crystal  space group  case  expt.  functional  remark  result
Na2LiWO3F3  No. 146  -  -  PET-OMAD-S (machine-learned potential)  -  C44 23.57 GPa; frequency of the highest optical mode at Γ in the computed cell 915.1 cm^-1; Poisson's ratio (Voigt–Reuss–Hill average) 0.288; longitudinal acoustic velocity (polycrystalline average) 4.219 km/s; transverse sound velocity vt of the polycrystalline aggregate 2.301 km/s; θD^el 328.7 K
BaSi2  No. 194  at the lattice parameters of SrSi2  unstrained BaSi2 (phase not stated): band gap 1.3 eV (indirect, approximate)  LDA  -  calculated electronic band gap 0.0 eV
ordered Sc0.25Ga0.25Al0.5N  No. 65  (100) biaxial strain, ε = +1%  -  PET-OMat-S (machine-learned potential)  -  E_strain 2.985 meV atom⁻¹; average in-plane normal stress (+ tensile, − compressive) 4.990 GPa
Bi2O3  No. 167  -  Bi2O3 (P-421c): volume 16.91 Å³/atom (diffraction)  PBEsol+D3  -  V/N 16 Å^3/atom
MnSnF6  No. 148  -  -  r2SCAN  not the ground state  enthalpy of formation -2.8 eV/atom
AgCuZn2  Pmmn  on the lattice of PdCuZn2  -  vdW-DF2  -  calculated electronic band gap 0.0 eV
TaNbV2O10  Amm2  -  -  PBEsol+U  without LO-TO splitting  highest Γ-point phonon frequency 981 cm^-1
ordered Mg0.25Zn0.75ZrRh  No. 107  uniaxial [001] strain of -2.4%  -  MS0  -  N(E) within ~0.4 eV of EF 0.626 states/eV per atom
AgAuSn  No. 216  -  -  r2SCAN  -  V/N 22 Å^3/atom
Lu3FeSb  No. 221  -  -  optB88-vdW  -  lowest q = 0 optical phonon frequency ν_opt (minus sign if imaginary) 44.75 cm^-1
Al2BAs3  I-4m2  -1.5% biaxial strain in the (001) plane  -  DSH  -  calculated minimum direct band gap 1.707 eV
Ba4BiTaO8  No. 65  -  -  r2SCAN  -  calculated electronic band gap 2.4 eV
Ta2WTiC4  Amm2  -  -  PET-OMat-S (machine-learned potential)  -  V/N 11 Å^3/atom
Ba2STe  R3m  -  -  PET-MAD-S 1.6 (machine-learned potential)  -  V/N 38 Å^3/atom
TaNi3  No. 223  -  -  r2SCAN-L  -  N(E) within ~0.2 eV of EF 0.909 states/eV per atom
ZrTa5Pt2  No. 115  at the lattice parameters of TiTa5Pt2  -  r2SCAN  -  avg. NN distance rNN 2.637 Å; average of the 14 shortest interatomic distances from the Zr site 2.992 Å
AgBi3O6  P2/m  -  -  r2SCAN  -  enthalpy of formation -1.0 eV/atom
Li6S2Se  I4/mmm  -  -  TASK  doubtful  average electron effective mass 0.39 mₑ
BaZrAs2O8  No. 164  -  -  HSE06  -  lowest q = 0 optical phonon frequency ν_opt (minus sign if imaginary) -42.14 cm^-1
NbAg5  No. 123  -  -  r2SCAN  -  N(E) within ~0.2 eV of EF 0.516 states/eV per atom
CsScS2  P-3m1  -  -  LDA  -  enthalpy of formation -2.1 eV/atom
TiSiC2  No. 160  -  -  r2SCAN  -  C33 388.1 GPa; C44 35.40 GPa; Poisson's ratio (Voigt–Reuss–Hill average) 0.321; longitudinal acoustic velocity (polycrystalline average) 9.103 km/s; transverse sound velocity vt of the polycrystalline aggregate 4.673 km/s; θD^el 685.9 K
La2Ir  No. 164  -  -  PBEsol  -  N(E) within ~0.2 eV of EF 0.831 states/eV per atom; average electron speed at the Fermi level 4.061 10⁵ m/s; ħω_p (directional average) 3.715 eV; intraband plasma energy for polarisation parallel to the basal plane 3.794 eV; ħω_p,c 3.551 eV; ρ0λ averaged over transport directions 17.85 10⁻¹⁶ Ω m²
Rb2ThAu2Se4  C2/m  -  -  r2SCAN  -  V/N 30 Å^3/atom
SnCdSe2  No. 59  at the lattice parameters of SnZnSe2  -  sX-LDA  -  calculated electronic band gap 0.0 eV
GaAsO4  No. 65  -  -  HSE06  -  calculated electronic band gap 2.8 eV
COS  No. 160  at 3 GPa  -  HSE06+D3  -  volume change -23.78 %
RhPSe  No. 198  -  -  HSEsol+SOC  -  calculated minimum direct band gap 2.182 eV
L12 CrNi3  -  uniaxial [001] strain of -1%  -  PBEsol+DMFT  -  max. long-lived d moment (PM state) 2.704 μ_B; max. instantaneous d moment 3.201 μ_B
MgZnO2  P4/nmm  -  -  PET-OMAD-S (machine-learned potential)  -  directionally averaged lattice thermal conductivity κL at 300 K 9.995 W/(m·K); 300 K lattice thermal conductivity (LTC) transverse to the c axis 10.38 W/(m·K); κL along the c axis at 300 K 9.221 W/(m·K); mean phonon thermal conductivity κph at 300 K, excluding phonon-isotope scattering 10.18 W/(m·K)
Cs2Te5  C2/m  -  -  WC  -  average electron effective mass 0.27 mₑ
ordered K0.5Na0.5ZnSb  No. 164  -  -  PET-OMAD-S+D3(BJ) (machine-learned potential)  -  V/N 26 Å^3/atom